Calculated properties

Q: What does r2SCAN+SOC give for the (100) surface of Ag2S (P43212) (8.9 Å film) (remark: doubtful: it includes the strain energy of another functional's geometry)?
A: The surface energy is 0.34 J/m2.

Q: What does r2SCAN give for a (110)-oriented surface of face-centered cubic titanium (11.5 Å thick)?
A: The density of states N(E) averaged over approximately E_F ± 0.2 eV is 1.353 states/eV per atom.

Q: What does PBE+D3(BJ) give for Sn2Pt2SSe7 (P3m1)?
A: The unit-cell parameter a is 3.777 Å and the unit-cell parameter c is 21.54 Å.

Task: estimate the PBE result for orthorhombic Al2ScYN4 (No. 25).
Answer: crystallographic density D_x 4.624 g/cm^3, average nearest-neighbor distance 2.115 Å, unit-cell parameter a 3.082 Å, lattice parameter b 4.591 Å, unit-cell parameter c 6.190 Å and average distance between Al and its 6 nearest neighbours 2.156 Å

Q: What does HSE06 give for tetragonal CaSrPBr (No. 123)?
A: The calculated direct band gap is 0.528 eV.

Task: estimate the PBEsol result for a (10-10)-oriented surface of trigonal CuCo2 (No. 164) (10.7 Å thick).
Answer: average nearest-neighbor distance 2.392 Å, film thickness (nucleus to nucleus) 9.652 Å and shortest interatomic distance 2.329 Å

When the (10-10) surface of GaN (P63mc) is measured, the electron affinity is 4.06 eV ((10-10) face, scanning tunnelling spectroscopy in vacuum).
Q: What does HSE06@PBE give for the (10-10) surface of wurtzite GaN (P63mc) (5.6 Å film)?
A: The CBM depth below vacuum is 3.63 eV.

Q: What does WC give for cubic InAgKCsCl6 (No. 216) (remark: doubtful)?
A: The harmonic average of the effective mass of holes over crystal directions is 0.602 m_e.

Task: estimate the PBE+D3 result for monoclinic ordered Bi2Se1.5STe0.5 (No. 8).
Answer: volume 29.1 Å³/atom

Task: estimate the SevenNet-0 (machine-learned potential) result for Fe2PtNi9 (Cmmm).
Answer: G_VRH 58.43 GPa, Young's modulus (Voigt–Reuss–Hill average) 160.7 GPa, max. Γ phonon freq. (computed cell) 272.5 1/cm, Poisson's ratio (Voigt–Reuss–Hill average) 0.375, isotropic aggregate V_P 5.361 km/s and S-wave velocity of the polycrystalline material 2.394 km/s

Q: What does PBE give for a neutral vacant Ge site (site 3 of 3) in monoclinic ordered Ge1.5Si1.5N4 (No. 6) (28-atom supercell) (remark: doubtful)?
A: The largest atomic spin magnetic moment is 0.590 μB.

Task: estimate the PBE result for a (101)-oriented surface of tetragonal NiCoSi4 (No. 123) (12.3 Å thick).
Answer: work function Φ 4.89 eV

Q: What does HSE06@PBE give for monoclinic ordered In1.5Al0.5O3 (No. 8)?
A: The calculated bandgap energy is 2.38 eV.

Task: estimate the PBE result for Zn on the Li site in ilmenite-type LN (substitution level 1/8) (remark: doubtful).
Answer: cell spin magnetic moment 0.002 μB and largest atomic spin magnetic moment 0.000 μB

Q: What does HSE06 give for a sheet of Ge4H (with Br for the outermost H)?
A: The calculated bandgap energy is 0.73 eV.

Q: What does PBEsol give for monoclinic Al2B4P3N3 (No. 5)?
A: The volume is 10.4 Å³/atom.

Task: estimate the PBEsol result for a (100)-oriented surface of tetragonal ZnSrNF (No. 129) (7.3 Å thick).
Answer: calculated bandgap energy 1.05 eV

Task: estimate the MACE-MPA-0 (machine-learned potential) result for hexagonal InNb4C3 (No. 194).
Answer: G_VRH 114.5 GPa, Young's modulus (Voigt–Reuss–Hill average) 293.9 GPa, c11 392.5 GPa, c12 149.2 GPa, c13 153.4 GPa and c33 341.2 GPa

Task: estimate the LAK result for neutral Ag on the Ni site in tetragonal Al3Ag2Ni (No. 123) (24-atom supercell).
Answer: density of states N(E) averaged over approximately E_F ± 0.4 eV 0.262 states/eV per atom

Q: What does r2SCAN give for rhombohedral SnPb4S2Te3 (No. 166)?
A: The volume is 30.9 Å³/atom.

As measured, TaC (phase not stated) has a formation enthalpy of -144.1 kJ/mol (single crystal, 298.15 K, extrapolated to x = 1 from TaC_x data, oxygen bomb calorimetry).
Q: What does PBEsol give for TaC (P63mc)?
A: The ΔE_f is -0.03 eV atom⁻¹.

Q: What does PBE give for neutral Se on the Sn site (next to 6 S) in rhombohedral ordered SnS1.75Se0.25 (No. 160) (24-atom supercell)?
A: The average displacement of first-nearest-neighbor atoms away from the defect site is -0.034 Å and the largest host-atom relaxation distance is 0.042 Å.

When NiCO3 (R-3c) is measured, the ordered moment is 1.9 μB (for Ni, at 4.5 K, by neutron diffraction, on a powder).
Task: estimate the PBE result for calcite-type nickel(II) carbonate.
Answer: largest atomic spin magnetic moment 1.592 μB

Q: What does WC give for a (110)-oriented surface of orthorhombic NiCoGeSi (No. 25) (8.9 Å thick) (remark: doubtful: the cells may differ in a second way, such as a distortion that only some of them made, so their differences needn't come from the stated change)?
A: The work function Φ is 4.85 eV.

Q: What does PBE give for monoclinic ordered Sn0.5Si0.5O2 (No. 5)?
A: The electron effective mass is 0.64 m_e.

Q: What does HSE06@PBE give for rhombohedral In7Te10 (No. 155)?
A: The calculated largest E_g near the Fermi energy is 1.652 eV and the calculated energy gap between occupied and unoccupied states is 1.652 eV.

Q: What does PBE give for a (100)-oriented surface of tetragonal InScLi2O4 (No. 119) (10.6 Å thick)?
A: The calculated bandgap energy is 2.63 eV.

Task: estimate the PBE result for a (100)-oriented surface of orthorhombic CdLaCsN2 (No. 36) (3.7 Å thick).
Answer: ionisation energy 1.47 eV

Q: What does PBEsol give for As substituting for P in BaIr2P2 (I4/mmm) (25% As)?
A: The unit-cell parameter a is 3.965 Å, the unit-cell parameter c is 12.61 Å, the average nearest-neighbor distance at the 4-coordinate dopant site is 2.496 Å and the relative change in mean atomic volume is 2.018 %.

In experiments on bulk MgSiN2 (Pna21), the band gap is 5.6 eV (X-ray emission and absorption).
Task: estimate the r2SCAN result for a (110)-oriented surface of chalcopyrite magnesium silicon nitride (No. 122) (4.9 Å thick).
Answer: calculated bandgap energy 2.42 eV

Q: What does PBE give for Cu substituting for Cd in zinc-blende CdSe (F-43m) (1 in 16) (remark: doubtful: the moment doesn't fit the electron count, so bands are partly filled on this k-mesh)?
A: The cell spin magnetic moment is 0.643 μB and the largest atomic spin magnetic moment is 0.166 μB.

When bulk NiB (Cmcm) is measured, the band gap is 0 eV (metallic, no gap).
Task: estimate the PBE result for the (001) surface of NiB (Cmcm) (10.4 Å film).
Answer: calculated bandgap energy 0.00 eV